Simulation summary

TaSr2NO3 [Cmcm, no. 63], -3.6% biaxial strain parallel to (010) / r2SCAN (remark: doubtful) / mean electronic dielectric constant ε∞ 5.212 / directionally averaged long-wavelength refractive index 2.283
ZnRb4P2 [R-3m, no. 166] / BEEF-vdW / hole effective mass (harmonic mean over directions) 2.235 m_0
Ca2CdNi2 [Immm] / r2SCAN (remark: without LO-TO splitting) / highest Γ-point phonon frequency 210 1/cm
CoAs2O6 [P-31m, no. 162] / r2SCAN (remark: not the ground state) / lattice parameter a 4.787 Å / lattice parameter c 4.477 Å / density 5.697 g/cm3 / ⟨dNN⟩ 1.865 Å; vs expt.: a = 4.777, c = 4.497 Å (neutron powder diffraction)
Mg2Li2AsP [P-4m2, no. 115], 2/2 superlattice / PET-OMAD-S (machine-learned potential) / directionally averaged lattice thermal conductivity κL at 300 K 5.234 W/(m K) / κ_lat ⊥ c at 300 K 6.013 W/(m K) / c-axis κ_lat at 300 K 3.675 W/(m K) / average κL at 300 K (isotopically pure) 5.308 W/(m K)
LaCO3F [P-62m], +2.4% shear strain between [0001] and [11-20] / r2SCAN (remark: without LO-TO splitting) / highest Γ-point phonon frequency 1467 1/cm
Sc2Sb [P4/nmm] / PBEsol / cell volume per atom 22 A^3/atom; vs expt.: volume = 23.09 Å³/atom (293 K, diffraction)
YIn2ScN4 [C2/m, no. 12] / LDA (remark: doubtful) / average electron effective mass 0.58 m_0
CdRh5 [P4/mmm, no. 123], ε_[110] = -1.2%, uniaxial / optB86b-vdW / density of states within about 0.2 eV of the Fermi energy 1.317 states/eV per atom
PbGe3Si2N8 [R-3m] / r2SCAN / hole effective mass (harmonic mean over directions) 0.721 m_0
NbMoCu6 [P4/mmm] / HSE06 / bulk modulus 173 GPa
Nb2Ba2O7 [C2/m, no. 12], pressurized to 12 GPa / PBEsol / wavenumber of the lowest-lying optical phonon at the Brillouin zone centre (negative if imaginary) 36.19 1/cm
InTl3Ba4P4 [Cm, no. 8] / PET-OMat-S (machine-learned potential) / cell volume per atom 33 A^3/atom
Al2Ga2P3As [P3m1, no. 156] / PBEsol / wavenumber of the lowest-lying optical phonon at the Brillouin zone centre (negative if imaginary) 54.47 1/cm
NaMgP [P4/nmm] / SCAN+rVV10 / calculated band gap 2.3 eV
InAlBaO4 [P63, no. 173] / PBEsol (remark: doubtful: the cell and its end members may not have kept one structure) / E_mix (ref. BaAl2O4 and BaIn2O4, both P6322) 0.727 meV/atom